Task: estimate the r2SCAN result for NbSn2 in P6222, #180.
Answer: calculated band gap 0.00 eV
In experiments on NbSn2 (Fddd), the band gap is 0 eV (a metal, no gap).

Task: estimate the HSE06 result for Sr16Y7InTa8O48 in I4/m, #87.
Answer: calculated band gap 5.49 eV

Q: What does r2SCAN+U give for HgZn8Fe3(PO4)8 in P-1, #2?
A: The calculated band gap is 2.36 eV.

Task: estimate the HSE06 result for Pt15Sc16RuO56 in R-3m.
Answer: calculated band gap 2.64 eV